Simulation summary

compound  symmetry  case  method  remark  result  experiment
trigonal CoNiCl6  P-31m, No. 162  +2% uniaxial strain along [0001]  rev-vdW-DF2  doubtful: the average over energy may be far from the value at the Fermi level itself, and can even change the other way  near-Fermi-level density of states (DOS, window half-width ≈ 0.2 eV) 0.497 states/eV per atom  -
Hf4AuZnC2  P-6m2  -  WC  -  near-Fermi-level density of states (DOS, window half-width ≈ 0.2 eV) 0.588 states/eV per atom  -
Pd8Al  I4/mmm  -  BLYP  doubtful  near-Fermi-level density of states (DOS, window half-width ≈ 0.2 eV) 1.030 states/eV per atom  -
Fe3Si  Fm-3m  -4.5% uniaxial strain along [111]  MN15-L  -  near-Fermi-level density of states (DOS, window half-width ≈ 0.2 eV) 0.651 states/eV per atom; average band velocity magnitude at E_F 4.398 10⁵ m/s; spin polarisation near the Fermi level -50.15 %; maximum atom-resolved spin moment 2.687 Bohr magnetons  unstrained Fe3Si (Fm-3m): ordered moment = 1.2 μB (for Fe)
monoclinic Ca3TaO6  C2/m, No. 12  -  MS-PBEl  -  near-Fermi-level density of states (DOS, window half-width ≈ 0.2 eV) 0.900 states/eV per atom  -
tetragonal Co4Al3Si  P4/mmm, No. 123  at 10 GPa  optPBE-vdW  -  near-Fermi-level density of states (DOS, window half-width ≈ 0.2 eV) 0.505 states/eV per atom; spin polarisation near the Fermi level 22.39 %; maximum atom-resolved spin moment 0.458 Bohr magnetons; magneto-crystalline anisotropy energy per atom (positive values indicate an easy axis) 0.000 meV atom⁻¹; uniaxial magnetocrystalline anisotropy constant K_u (positive for easy axis) 0.006 MJ/m³; orbital moment m_orb of the most strongly magnetic element 0.007 Bohr magnetons  -
tetragonal BaPdIrSi2  I-4m2, No. 119  -  SCAN+rVV10  -  near-Fermi-level density of states (DOS, window half-width ≈ 0.2 eV) 0.518 states/eV per atom  -
rhombohedral Nb5C4N  R-3m, No. 166  at 2.5 GPa  HSE06 hybrid DFT  -  near-Fermi-level density of states (DOS, window half-width ≈ 0.2 eV) 0.349 states/eV per atom  -
tetragonal Hf4Ru5Li  P4/mmm, No. 123  -  r2SCAN meta-GGA  doubtful: the average over energy may be far from the value at the Fermi level itself, and can even change the other way  near-Fermi-level density of states (DOS, window half-width ≈ 0.2 eV) 0.593 states/eV per atom  -
rhombohedral PbSb3  R-3m, No. 166  -  MS2  -  near-Fermi-level density of states (DOS, window half-width ≈ 0.2 eV) 0.287 states/eV per atom  -
Pt6AgAu  P4/mmm  -1.5% biaxial strain in the (001) plane  r2SCAN meta-GGA  -  near-Fermi-level density of states (DOS, window half-width ≈ 0.2 eV) 0.898 states/eV per atom; average in-plane stress (tensile positive) -3.433 GPa  -
tetragonal La4O3  I4/mmm, No. 139  -0.5% biaxial strain in the (001) plane  MN15-L  -  near-Fermi-level density of states (DOS, window half-width ≈ 0.2 eV) 0.608 states/eV per atom  -
tetragonal TiAu4  I4/m, No. 87  -  HISS  -  near-Fermi-level density of states (DOS, window half-width ≈ 0.2 eV) 0.306 states/eV per atom  -
Sr2CoCuP2  P-6m2  -  LAK  -  near-Fermi-level density of states (DOS, window half-width ≈ 0.2 eV) 0.653 states/eV per atom  -
Ba4RhP  C2/m  +0.8% biaxial strain in the (001) plane  r2SCAN meta-GGA  -  near-Fermi-level density of states (DOS, window half-width ≈ 0.2 eV) 0.608 states/eV per atom; E_strained − E_unstrained 0.184 meV atom⁻¹; average in-plane stress (tensile positive) 0.155 GPa  -
orthorhombic Ni2Cu  Immm, No. 71  -  PBEsol+SOC  -  near-Fermi-level density of states (DOS, window half-width ≈ 0.2 eV) 1.564 states/eV per atom; maximum atom-resolved spin moment 0.441 Bohr magnetons; largest orbital moment magnitude on any atom 0.044 Bohr magnetons  -
LaZr2Si  Cmcm  -  HSE06 hybrid DFT  -  near-Fermi-level density of states (DOS, window half-width ≈ 0.2 eV) 0.832 states/eV per atom  -
rhombohedral Zr2Mn3In  R-3m, No. 166  at 5 GPa  BLYP  -  near-Fermi-level density of states (DOS, window half-width ≈ 0.2 eV) 1.080 states/eV per atom  -
trigonal Ta2W3Mo4  P-3m1, No. 164  -  LDA (VWN)  -  near-Fermi-level density of states (DOS, window half-width ≈ 0.2 eV) 0.444 states/eV per atom  -
LaIrGa2  Cmcm  -  r²SCAN+SOC  -  near-Fermi-level density of states (DOS, window half-width ≈ 0.2 eV) 0.606 states/eV per atom  -
cubic ZnN  F-43m, No. 216  -  r2SCAN meta-GGA  -  near-Fermi-level density of states (DOS, window half-width ≈ 0.2 eV) 0.751 states/eV per atom; average band velocity magnitude at E_F 4.665 10⁵ m/s  -
TiNbPd4  C2/m  -  AM05  -  near-Fermi-level density of states (DOS, window half-width ≈ 0.2 eV) 0.759 states/eV per atom  -
rhombohedral tantalum disulphide  R-3m, No. 166  -  MS-PBEl  -  near-Fermi-level density of states (DOS, window half-width ≈ 0.2 eV) 0.500 states/eV per atom  -
orthorhombic Y2GaAl4Si  Amm2, No. 38  -0.75% biaxial strain in the (001) plane  r2SCAN meta-GGA  -  near-Fermi-level density of states (DOS, window half-width ≈ 0.2 eV) 0.210 states/eV per atom; E_strained − E_unstrained 0.579 meV atom⁻¹; average in-plane stress (tensile positive) -0.605 GPa  -